Calculated properties

Task: estimate the r²SCAN result for PbTa2Se4 [R3m].
Answer: heat of formation -0.8 eV per atom

Q: What does r²SCAN give for Cs2NaPO4 [P21/m] (temperature: 300)?
A: The maximum directional lattice thermal conductivity at 300 K from the Boltzmann transport equation with r2SCAN is 1.10 W m-1 K-1, the smallest principal value of the lattice thermal conductivity tensor at 300 K from the Boltzmann transport equation with r²SCAN is 0.87 W m-1 K-1, the κ_L,max/κ_L,min at 300 K (r2SCAN, BTE) is 1.28, the r2SCAN-BTE orientationally averaged lattice thermal conductivity at 300 K in the isotopically pure limit is 1.01 W m-1 K-1, the mean relative phonon linewidth at 300 K (BTE, r2SCAN) is 5.0 % and the off-diagonal share of the lattice thermal conductivity at 300 K from r2SCAN Boltzmann transport is 18 %.

Task: estimate the r2SCAN+rVV10 result for CaLaN [R3m].
Answer: V/N 24 Å³/atom

Task: estimate the HSE06 result for K2Pd(OH)6 [R-3].
Answer: theoretical E_gap 3.8 eV

Q: What does r2SCAN+rVV10 with independent particles and HSE06's gap, where absorption reaches 1 per μm give for Li4(I2)(TeO3)2 [P21/c] (remark: by direct transitions alone, 0.04 eV above the indirect gap)?
A: The photon energy at α = 1 × 10⁴ cm⁻¹ is 1.59 eV.

Q: What does r2SCAN+rVV10 give for 6H-PbI2?
A: The electron DOS mass is 0.48 m_0, the lightest principal electron mass is 0.27 m_0, the heaviest principal electron mass is 2.29 m_0, the energy of the next band above the CBM at the same k-point, relative to the CBM is 0.15 eV, the hole density-of-states effective mass is 1.05 m_0 and the smallest principal effective mass of holes is 0.86 m_0.

Q: What does r²SCAN give for rocksalt CrN [Fm-3m]?
A: The V/N is 9 Å³/atom.
Measurements on it find a volume of 8.92 Å³/atom (diffraction).

Q: What does r²SCAN give for MgP4 [P21/c]?
A: The heat of formation is -0.4 eV per atom.

Task: estimate the r²SCAN result for BeV2O6 [C2].
Answer: V/N 12 Å³/atom

Q: What does r²SCAN give for Ti2RuC [I4mm]?
A: The localized surface plasmon resonance quality factor −ε_1/ε_2 at 450 nm is 0.00, the 450 nm reflectivity is 60 % and the reflectance difference between polarizations at 450 nm is 1 points.

Q: What does HSE06 give for SrSn2Se4 [Ama2]?
A: The theoretical E_g^dir is 1.98 eV.

Task: estimate the rev-vdW-DF2 result for PdSe2Br6 [C2/m].
Answer: theoretical E_g^dir 0.75 eV